Calculated properties

| formula | symmetry | system | theory | remark | volume [Å³/atom] | measured |
|---|---|---|---|---|---|---|
| vacancy-ordered double perovskite Rb2SnCl6 | Fm-3m | -2% axial strain in the [001] direction | DFT (PBEsol) | - | 28.5 | unstrained Rb2SnCl6 (Fm-3m): volume = 28.94 Å³/atom (diffraction) |
| Mg2ZnO3 | P3m1 | - | DFT (r2SCAN) | - | 11.8 | - |
| SrMgO2 | P3121 | - | vdW-DF3-opt1 | - | 15.2 | - |
| CsAlSe3 | Cc | +0.8% biaxial strain in the (001) plane | hybrid DFT (HSE06) | doubtful: two programs disagree under PBEsol | 35.4 | - |
| chalcopyrite Ga0.5Al0.5P | - | - | mBEEF | - | 20.4 | - |
| Mg2HgZnSe4 | I-42m | - | DFT (r2SCAN) | - | 26.1 | - |
| Au2Cu2InSn | I4mm | - | HISS | - | 18.0 | - |
| Co2Si | Fm-3m | - | hybrid DFT (HSE06) | - | 11.8 | Co2Si (Pnma): volume = 10.89 Å³/atom (diffraction) |
| GeSi5C6 | P3m1 | - | DFT (r2SCAN) | - | 10.6 | - |
| SrCaOTe | P63mc | - | r²SCAN+D3(BJ)-ATM | - | 27.8 | - |
| PCl3 | P63 | - | PET-MAD-S 1.6+D3(BJ) (machine-learned potential) | - | 29.4 | - |
| Ba2GaTaO6 | Fm-3m | - | DFT (LDA) | - | 12.7 | - |
| AlB3P4 | R3m | - | GFN1-xTB (tight binding) | - | 14.2 | - |
| Sn2Ge2S3Se | Cm | -2% biaxial strain in the (001) plane | DFT (PBEsol) | - | 21.8 | - |
| AlBAs2 | P-4m2 | +0.75% biaxial strain parallel to (001) | hybrid DFT (HSE06) | - | 18.1 | - |
| ordered Mg0.75Zn0.25S | R3m | - | DFT (PBEsol) | - | 21.6 | - |